Compound  Symmetry  System  Functional  Remark  Result  observed
orthorhombic Ba2Ag2Al  No. 71  -  DFT-HSE06  -  formation energy -0.23 eV per atom  -
YScAlN3  P3m1  +2.4% uniaxial strain along [1-100]  DFT-r2SCAN  -  mean transverse strain -0.601 %  -
rhombohedral GePTe3  No. 148  -  rVV10  -  volume 30.9 Å³ per atom  -
Ba3CaO4  Cmmm  -  SOGGA  without LO-TO splitting  highest zone-center phonon frequency 433 cm⁻¹  -
monoclinic Sr3Al2As4  No. 12  -  r2SCAN0  -  computed band gap 1.41 eV  -
orthorhombic Cd3Ag  No. 65  -  DFT-HSE06  -  lowest optical phonon at the zone centre (negative if imaginary) 45.43 cm⁻¹  -
wakefieldite (yttrium orthovanadate)  -  -3% biaxial strain in the (001) plane  DFT-r2SCAN  -  energy relative to the unstrained cell 20.86 meV/atom; mean in-plane stress, positive in tension -8.855 GPa  -
tetragonal RuCoNiAl3  No. 99  +2% biaxial strain in the (001) plane  MS-B86bl  -  volume 12.6 Å³ per atom  -
orthorhombic tin monosulfide  No. 62  +1% uniaxial strain along [001]  DFT-PBEsol  doubtful: it relaxed to a cell whose proportions differ from the given one's by over 8%  volume 23.6 Å³ per atom  unstrained SnS (Pnma): volume 24.19 Å³/atom (diffraction)
monoclinic Cu2SiS3  Cc  +3.6% shear strain between [010] and [100]  MACE-MPA-0 (machine-learned potential)  -  energy relative to the unstrained cell 2.660 meV/atom; shear stress 1.326 GPa  -
tetragonal BaCu2Ga2  No. 139  -  DFT (LDA)  -  density of states within about 0.2 eV of the Fermi level 0.504 states/eV per atom  -
SrAu2Sn2  I4/mmm  -  DFT-r2SCAN  -  resistivity at 300 K 19.7 μΩ cm  -
monoclinic ordered Sn0.5Ge0.5  No. 12  at 4 GPa  PET-OMat-S (machine-learned potential)  without LO-TO splitting  highest zone-center phonon frequency 277 cm⁻¹  -
tetragonal Sr2CuO2F2  No. 139  -  DFT-r2SCAN  -  formation energy -2.87 eV per atom  -
hexagonal dipotassium diselenide  No. 187  -  DFT-r2SCAN  -  volume 34.8 Å³ per atom  -
tetragonal VNb2CN2  No. 139  on the lattice of TiNb2CN2  DFT-r2SCAN  -  mean distance to the nearest neighbour 2.110 Å; mean distance from the V site to its 6 nearest neighbours 2.196 Å  -